First-principles data

Compound; Symmetry; experiment; Theory; Mean atomic volume [Å3/atom]
Sc2La2Si2C; I4/mmm; -; r2SCAN; 22.9
Pt5B; P21/c; -; r2SCAN; 14.2
BiPt4La6; Cmcm; -; r2SCAN; 30.4
Mn7Sr7O20; P2/m; -; r2SCAN+U; 11.5
SrCu2Sn; R-3m; -; r2SCAN; 22.8
PtPd3Ni2; C2/m; -; r2SCAN; 13.8
FeSO3; Pnma; FeSO3 (R-3): volume = 12.26 Å³/atom (diffraction); r2SCAN+U; 11.3
NH4K5Zn4Sn5S17; I-4m2; volume = 25.66 Å³/atom (293 K, diffraction); r2SCAN+rVV10; 24.8